Simulation summary

formula & space group & system & theory & remark & result & experiment \\
\hline
zinc telluride & F-43m & - & PBE+D3(BJ) & - & ΔE_f -0.22 eV/atom & formation enthalpy = -119.2 kJ/mol (experimental value from handbooks) \\
InCu2AlO4 & P-3m1 & under biaxial strain of -2.4% in the (0001) plane, other dimensions fixed & PBE+D3 & - & calculated band-gap energy 0.79 eV & - \\
tetragonal bismuthyl chloride & - & +1.5% uniaxial deformation along [110] & MACE-MPA-0+D3(BJ) (machine-learned potential) & - & mean atomic volume 18.6 Å^3/atom & unstrained BiOCl (P4/nmm): volume = 18.49 Å³/atom (293 K, diffraction) \\
Ge2STe & Cm & under 2 GPa pressure & r2SCAN & - & mean atomic volume 23.3 Å^3/atom & - \\
NiPtTi2Si4 & Pm & under biaxial strain of +1% in the (010) plane, other dimensions fixed & PW91 & - & calculated band-gap energy 0.00 eV & - \\
4H-carborundum & - & - & r²SCAN+D3(BJ) & - & ΔE_f -0.38 eV/atom & formation enthalpy = -66.6 kJ/mol (4H) \\
PtIrGeSi & Pm & - & LAK & doubtful: it includes the strain energy of another functional's geometry & ΔE_f -0.58 eV/atom & - \\
FeLi4F7 & F-43m & - & SevenNet-0 (machine-learned potential) & without LO-TO splitting & ω_max(Γ) 585 cm^-1 & - \\
SnAg & P6_3/mmc & - & r2SCAN & - & mean atomic volume 23.2 Å^3/atom & - \\
SnTiPb2O6 & Pmm2 & - & MACE-MPA-0 (machine-learned potential) & - & mean atomic volume 13.7 Å^3/atom & - \\
B4N3As & P-6m2 & - & GFN1-xTB (tight binding) & doubtful: it relaxed to a cell whose proportions differ from the given one's by over 8%; without LO-TO splitting & ω_max(Γ) 1773 cm^-1 & - \\
24R-ZnS & R3m & +1% uniaxial strain along [0001] & LDA & - & calculated lowest direct band-gap energy E_dir 1.898 eV & unstrained ZnS (sphalerite, F-43m): band gap = 3.6 eV \\
Ti4Mn2O9F2 & C2/m & - & r2SCAN & - & largest atomic spin magnetic moment 4.570 Bohr magnetons & - \\
Rb3Cl2I & P-6m2 & - & optB88-vdW & - & hole conductivity effective mass (directional harmonic mean) 1.326 mₑ & - \\
GaInP2 & P3m1 & - & PET-OMat-S (machine-learned potential) & - & mean atomic volume 23.6 Å^3/atom & - \\
tetragonal AIS & - & under biaxial strain of -1% in the (110) plane & SevenNet-l3i5 (machine-learned potential) & - & E_strained − E_unstrained 1.273 meV/atom; average in-plane stress (σ_xx + σ_yy)/2 (tensile > 0) -0.807 GPa & - \\
Cd3ZnS4 & Cm & +3% uniaxial deformation along [001] & PBE+D3(BJ) & - & mean atomic volume 24.0 Å^3/atom & - \\
rocksalt lithium chloride & Fm-3m & - & HSE06 & - & calculated lowest direct band-gap energy E_dir 7.737 eV & band gap = 9.4 eV \\
lithium manganese orthosilicate & Fmm2 & under biaxial strain of -0.5% in the (100) plane & MACE-MPA-0 (machine-learned potential) & - & mean atomic volume 10.8 Å^3/atom & unstrained Li2MnSiO4 (Pmn21): volume = 10.52 Å³/atom (295 K, diffraction) \\
elemental gallium & Cmce & -1% uniaxial deformation along [010] & PET-OMat-S (machine-learned potential) & - & min. optical phonon freq. at Γ (imag. as negative) 63.50 cm^-1 & - \\
GaAl2InS6 & R3 & - & HSE06@PBE & - & calculated band-gap energy 2.80 eV & - \\
B2NP & P3m1 & under 4 GPa pressure & PBE+D3(BJ) & - & mean atomic volume 9.2 Å^3/atom & - \\
NiPdPtCo3 & Pmm2 & - & PBE & - & mean atomic volume 12.6 Å^3/atom & - \\
Zn3CdO4 & Cm & under 12 GPa pressure & r2SCAN & - & calculated lowest direct band-gap energy E_dir 0.784 eV & Zn3CdO4 (alloy, P63mc): band gap = 2.46 eV (film, near-band-edge luminescence) \\